Calculated properties

1. orthorhombic PtSi: PBEsol, harmonic lowest optical phonon at Γ (negative if imaginary) by PBEsol -3 cm⁻¹, highest phonon at Γ without the LO shift by PBEsol 408 cm⁻¹, lowest phonon among the waves that double the cell (negative if imaginary) by PBEsol 35 cm⁻¹, top of the phonon spectrum by PBEsol 417 cm⁻¹
2. Sr3RuRh5P6 [C2]: DFT (r2SCAN) volume 18.4 Å³/atom
3. TaV3H4 [C2/m]: DFT (PBEsol) volume 8.3 Å³/atom
4. La2IrI [R-3m]: DFT (LDA) volume 29.9 Å³/atom
5. AgBr4 [R-3m]: r2SCAN, for the best-conducting or the mean polarisation energy of the lowest plasmon for the best-conducting or the mean polarisation 1.08 eV
6. LuCuZnAl [F-43m]: DFT (r2SCAN) net moment 0.00 μB/atom
7. BaInSn [P-6m2]: DFT (r2SCAN) net moment 0.00 μB/atom
8. SmBi(AsO4)2 [I-4]: DFT (r2SCAN) (remark: without LO-TO splitting) top optical phonon 821 cm-1
9. BiAuO2 [C2/m]: DFT (r2SCAN) energy of formation -0.78 eV/atom
10. CuBS2 [I-42d]: hybrid DFT (HSE06) computed least direct gap 2.75 eV; vs experiment: optical gap = 3.61 eV (at an unstated temperature, by diffuse reflectance, on a powder)
11. AgMgF5 [C2/c]: DFT (r2SCAN) energy of formation -2.29 eV/atom
12. Li2ZnGeTe4 [I-4]: r2SCAN with spin-orbit coupling spin splitting at the conduction edge in r2SCAN 5 meV, Rashba coefficient of the conduction edge in r2SCAN 0.16 eV Å, share of the conduction edge's spins on one axis in r2SCAN 50 %, overall share of the conduction edge's spins on one axis in r2SCAN 50 %, valley splitting of the valence edge in r2SCAN 0.000 meV